Simulation summary

Compound; Symmetry; Case; observed; Theory; Remark; Result
LiTaO3; Pnma; -; LiTaO3 (hexagonal, R3c): formation enthalpy -1419.2 kJ/mol (298 K); DFT-PBEsol; -; E_f -2.69 eV/atom
Li2MgSnS4; Pc; -; -; DFT-PBEsol; -; E_f -1.07 eV/atom
AsOF; P21; (010) biaxial strain, ε = +0.5%; -; HSE06+BSE; -; "electron–hole binding energy of the lowest direct excitonic state 1.243 eV; excitation energy of the lowest-lying bright excitonic state 4.396 eV; index of refraction at 589 nm (excitons included) 1.950"
AlHf2NbO8; I-4m2; (001) biaxial strain, ε = -1.6%; -; DFT-HSE06; -; "unit-cell parameter a 6.594 Å; length of lattice vector c 6.451 Å; volumetric mass density 7.161 g/cm^3; average nearest-neighbour interatomic distance 1.827 Å; shortest O–X distance (X in the first shell) 1.757 Å; maximum first-shell O–neighbour separation r_max 1.806 Å"
OsAlO4; P21/c; -; -; DFT-PBEsol; -; magnetization M 0.10 μB/atom
Fe5Pt2; C2/m; -; -; TM; doubtful: it includes the strain energy of another functional's geometry; E_f -0.08 eV/atom
Nb7Sn; I4/mmm; -1.2% biaxial strain in the (110) plane; -; DFT-PBEsol; -; cell volume per atom 17.8 Å3/atom
Sn3Se4; C2/m; (001) biaxial strain, ε = -1%; -; DFT-HSE06; -; electronic density of states near the Fermi level (within about 0.2 eV) 0.309 states/eV per atom
Mo6Pt7; R-3m; -; -; HISS; -; cell volume per atom 15.4 Å3/atom
lanthanum tantalate; Pbca; -; volume 13.66 Å³/atom (diffraction); MACE-MPA-0 (machine-learned potential); -; cell volume per atom 14.2 Å3/atom
BeHg3Se2Te2; Pmm2; -; -; AM05; -; "reflectance (589 nm) 35.95 %; refractive index at 589 nm 3.505; 589 nm extinction coefficient 1.262; refractive index at 193 nm 1.644; 193 nm extinction coefficient 2.100"
vanadium monosulfide; I41md; lattice parameters set to NbS values; -; M11-L; -; "electronic density of states near the Fermi level (within about 0.2 eV) 1.454 states/eV per atom; Fermi velocity averaged over the Fermi surface 1.387 10⁵ m/s"